Computed values

CsAgBr₂ in R3̄m, rhombohedral, lattice fixed to that of RbAgBr₂ | HSE06 | calculated band gap E_g: 3.6 eV
Li₂Zn₂AsP in Cm, monoclinic, [100] axis strained uniaxially by +2.4% | PBEsol | calculated band gap E_g: 1.0 eV
Ga2Al3N5 in Imm2 | HSE06 | calculated band gap E_g: 4.2 eV; vs observed: Ga2Al3N5 (alloy, P63mc): band gap 5.0 eV (film, 10 K, band-edge photoluminescence peak)
InBiTa₂O₈ in P1̄, triclinic | DD-r²SCANH | calculated band gap E_g: 5.0 eV
Al₂NP in Pmn2₁, orthorhombic, at 6 gigapascals | PBEsol+D3 (remark: doubtful: the gap is so narrow that the bands may be crossed or inverted) | calculated band gap E_g: 0.0 eV
Ca₂RuZn₃ in R3̄m, rhombohedral | HSE06 | calculated band gap E_g: 0.0 eV
NbCo₂Sn in Fm3̄m, cubic | r2SCAN | calculated band gap E_g: 0.0 eV
ZnIn₂SnN₄ in Pmm2, orthorhombic | vdW-DF2 | calculated band gap E_g: 0.0 eV